{"formula": "(010) Pb2SnS3 surface", "sg": "No. 11", "case": "8.4 Å thick film", "xc": "optB86b-vdW", "electron affinity [eV]": 3.46}
{"formula": "ordered RbBSe0.5S2.5", "sg": "No. 4", "xc": "PET-MAD-S 1.6+D3(BJ) (machine-learned potential)", "shear modulus (Hill average) [GPa]": 10.73, "Young's modulus (Hill average) [GPa]": 27.68, "highest zone-centre vibration of the computed cell [cm⁻¹]": 726.2, "energy of mixing from RbBSe3 and RbBS3 in the P21/c structure [meV/atom]": -7.739, "Poisson's ratio (Hill average)": 0.290, "longitudinal speed of sound in a polycrystal [km/s]": 3.422}
{"formula": "Sr2LaTaAs4", "sg": "No. 12", "xc": "PBE", "shortest distance between two atoms [Å]": 2.681}
{"formula": "(010) BaNCSCl surface", "sg": "No. 11", "case": "11.4 Å thick film", "xc": "PBE", "theoretical band gap [eV]": 3.92}
{"formula": "tetragonal FeTe", "sg": "No. 129", "case": "neutral Te vacancy (VTe), 32-atom supercell", "xc": "LDA", "density of states within about 0.4 eV of the Fermi level [states/eV per atom]": 0.734, "spin polarisation near the Fermi level [%]": 11.11, "net spin moment of the cell [μB]": 37.39, "largest spin moment on one atom [μB]": 2.526}
{"formula": "B2 NiMn", "sg": "Pm-3m", "xc": "PBEsol", "volume [Å³/atom]": 11.8, "experimental value": "volume = 13.23 Å³/atom (diffraction)"}
{"formula": "alpha-Ga2O3", "sg": "R-3c", "case": "(0001) surface, 9.1 Å film", "xc": "PBE", "electron affinity [eV]": 4.23, "experimental value": "Ga2O3 (C2/m): electron affinity = 4 eV"}
{"formula": "α′-CoFe", "xc": "revPBE", "magnetic moment [μB/atom]": 2.29, "experimental value": "saturation moment per atom = 2.35 μB (CsCl type (B2), atomically ordered)"}